First-principles data

Compound & Symmetry & System & Method & Remark & Result & measured \\
\hline
GaBPAs & P3m1 & - & LDA & - & density of states within about 0.2 eV of the Fermi energy 0.124 states/eV per atom & - \\
tetragonal rutile tin(IV) oxide & - & +1.5% uniaxial strain along [100] & PBE & - & theoretical VBM–CBM gap 1.04 eV & unstrained SnO2 (rutile, P42/mnm): band gap = 3.5 eV \\
ordered MoS0.5Se1.5 & - & 2D form, +1.6% uniaxial strain along a shortest lattice vector & PET-OMat-S (machine-learned potential) & - & energy difference ΔE with respect to the unstrained lattice 2.325 meV/atom; uniaxial membrane stress (negative in compression) 1.474 N/m & - \\
PdFe & R-3m & - & EAM (force field) & - & cell volume per atom 13.3 A^3/atom & - \\
FePd2Ni3 & P4mm & - & EAM (force field) & - & G_VRH 50.48 GPa; polycrystalline Young's modulus (Hill) 136.3 GPa; elastic stiffness c11 220.6 GPa; elastic stiffness c12 91.52 GPa; elastic stiffness c13 140.9 GPa; elastic stiffness c33 178.8 GPa & - \\
MgZnTe2 & P3m1 & - & PBE & - & cell length a 4.473 Å; unit cell dimension c 7.385 Å; volumetric mass density 4.475 g/cm³; mean nearest-neighbour distance 2.716 Å; minimum first-shell coordination distance d_min of Zn 2.683 Å; longest Zn bond length in the first coordination shell 2.722 Å & - \\
ZrTaTi6Si8 & Pmm2 & - & r2SCAN & - & cell volume per atom 15.1 A^3/atom & - \\
Li2RhScO4 & P-3m1 & at 7.5 GPa & HSE06 & - & theoretical minimum direct band gap 3.289 eV & - \\
Li2LaIn & Fm-3m & - & PBE & - & cell volume per atom 23.0 A^3/atom & - \\
In3P2Sb & I-4m2 & - & LDA & - & E_form -0.12 eV per atom & - \\
manganese thiophosphate (MnPS3) & C2/m & - & r2SCAN+rVV10 & - & magnetic moment 0.00 μB/atom & - \\
Zr2MoHfSi4 & Pm & - & PBEsol & - & density of states within about 0.2 eV of the Fermi energy 0.552 states/eV per atom & - \\
AlPb2NbO6 & Amm2 & Amm2 order with 67% unlike pairs & HSE06 & doubtful: it includes the strain energy of another functional's geometry & energy relative to the Pmm2 ordering 25.92 meV/atom & - \\
rhombohedral Sb & R-3m & -1% biaxial strain in the (0001) plane & LDA & without LO-TO splitting & maximum zone-center phonon frequency (no LO-TO splitting) 146 1/cm & unstrained Sb (R-3m): highest zone-centre phonon = 150.8 cm⁻¹ (single crystal, 290 K, femtosecond pump-probe reflectivity) \\
HfNb3N4 & P-6m2 & - & MACE-MPA-0 (machine-learned potential) & without LO-TO splitting & maximum zone-center phonon frequency (no LO-TO splitting) 611 1/cm & - \\
V2O3 & R-3m & -1.6% biaxial strain in the (0001) plane & PBEsol & - & density of states within about 0.2 eV of the Fermi energy 0.439 states/eV per atom; energy difference ΔE with respect to the unstrained lattice 8.001 meV/atom; average in-plane stress (tensile positive) -4.213 GPa & - \\